Simulation summary

Compound; Symmetry; System; Theory; Remark; Result; lab value
B2 YZn; -; -; LDA; -; "density of states within about 0.2 eV of the Fermi energy 1.162 states/eV per atom; ⟨v_F⟩ 2.776 10⁵ m/s; G_Hill 29.29 GPa; Young's modulus E in the Hill approximation 76.80 GPa; C11 85.63 GPa; C12 58.89 GPa"; C11 94 GPa, C12 46.5 GPa (single crystal, single-crystal measurement)
rocksalt HfC; -; -; PBEsol; -; "density of states within about 0.2 eV of the Fermi energy 0.144 states/eV per atom; Drude ħω_p (rms average over x, y and z) 3.546 eV; direction-averaged resistivity scaling figure of merit (ρ_0λ) 27.06 10⁻¹⁶ Ω m²"; -
Ti2Mo2CN; I-4m2; -; WC; -; density of states within about 0.2 eV of the Fermi energy 0.827 states/eV per atom; -
In; I-43d; under biaxial strain of -3% in the (001) plane, other dimensions fixed; WC; doubtful: the k-mesh, or the interpolation on it, may be too coarse; density of states within about 0.2 eV of the Fermi energy 0.475 states/eV per atom; -
CSi3; P3m1; -; TPSS; -; "density of states within about 0.2 eV of the Fermi energy 0.221 states/eV per atom; ⟨v_F⟩ 5.136 10⁵ m/s"; -
La3Ag; P63/mmc; external pressure of 3 GPa; LDA; -; density of states within about 0.2 eV of the Fermi energy 1.215 states/eV per atom; -
MoP; P63/mmc; -; PBEsol; -; density of states within about 0.2 eV of the Fermi energy 0.447 states/eV per atom; -
SbVSe4; -; freestanding sheet, +1.6% in-plane uniaxial strain perpendicular to the shortest lattice vector; LDA; -; "density of states within about 0.2 eV of the Fermi energy 0.480 states/eV per atom; maximum spin magnetic moment on a single atom 0.000 μ_B; E(ε) − E(0) 2.139 meV per atom; uniaxial stress as force per unit width (positive for tension) 0.824 N/m"; -
MoReSe4; -; freestanding sheet, +0.5% in-plane biaxial strain; r2SCAN; -; density of states within about 0.2 eV of the Fermi energy 0.406 states/eV per atom; -
Ti4TaC5; I4/mmm; on the lattice of Zr4TaC5; WC; -; density of states within about 0.2 eV of the Fermi energy 0.249 states/eV per atom; -
Ti; Fm-3m; -; PBE; -; "density of states within about 0.2 eV of the Fermi energy 1.731 states/eV per atom; ⟨v_F⟩ 3.351 10⁵ m/s; G_Hill 37.10 GPa; Young's modulus E in the Hill approximation 99.99 GPa; C11 133.6 GPa; C12 97.14 GPa"; "Ti (P63/mmc): shear modulus 43.8 GPa (293 K); Ti (hcp): Young's modulus 116 GPa (average)"
TeSe3; P4/mmm; under uniaxial strain of +1.6% in the [001] direction; r²SCAN+D3(BJ); -; "density of states within about 0.2 eV of the Fermi energy 0.507 states/eV per atom; uniaxial stress (+ tensile, − compressive) 1.207 GPa"; -
FeCoNi; P3m1; under uniaxial strain of +1% in the [0001] direction; PBEsol; -; "density of states within about 0.2 eV of the Fermi energy 1.239 states/eV per atom; ⟨v_F⟩ 2.471 10⁵ m/s; degree of spin polarisation around E_F -61.65 %; maximum spin magnetic moment on a single atom 2.355 μ_B; E(ε) − E(0) 0.892 meV per atom; uniaxial stress (+ tensile, − compressive) 3.379 GPa"; -
D023 HfAl3; I4/mmm; ε_biax = +1% in the (110) plane; TPSS; -; density of states within about 0.2 eV of the Fermi energy 0.281 states/eV per atom; -
AuAgPb3; C2; under uniaxial strain of -3% in the [001] direction; LDA; -; density of states within about 0.2 eV of the Fermi energy 0.423 states/eV per atom; -
α′-Ag3In; Pm-3m; -; PBEsol; -; "density of states within about 0.2 eV of the Fermi energy 0.290 states/eV per atom; ⟨v_F⟩ 12.65 10⁵ m/s"; -